Computed values

tetragonal ordered Mg<sub>0.5</sub>Cd<sub>0.5</sub>Te in I-42d was studied in r2SCAN+rVV10, where its calculated band gap equals 2.12 eV.
monoclinic Ca<sub>5</sub>Si<sub>2</sub>N<sub>6</sub> in C2/m was studied in DD-r2SCANH, where its calculated band gap equals 4.44 eV.
Within HSE06, cubic Sc<sub>4</sub>C<sub>3</sub> in I-43d is found to have a calculated band gap of 1.03 eV.
Within HSE06, orthorhombic magnesium thioaluminate in Cccm is found to have a calculated band gap of 3.38 eV. As measured, MgAl2S4 (Pnma) has a band gap of 4.33 eV (single crystal, 13 K, optical absorption).
orthorhombic V<sub>2</sub>Sb<sub>24</sub>O<sub>41</sub> in P222 was studied in HSE06, where its calculated band gap equals 2.96 eV.
Within HSE06, tetragonal Ag<sub>2</sub>MgSnTe<sub>4</sub> in I-42m is found to have a calculated band gap of 0.82 eV.
wurtzite BeO in P63mc was studied in HSE06, where its calculated band gap equals 9.57 eV. When BeO (P63mc) is measured, the band gap is 10.6 eV (wurtzite).
Cd2PbSiP4 in I-4 was studied in an optimally tuned hybrid with spin-orbit coupling, where its calculated band gap equals 1.15 eV.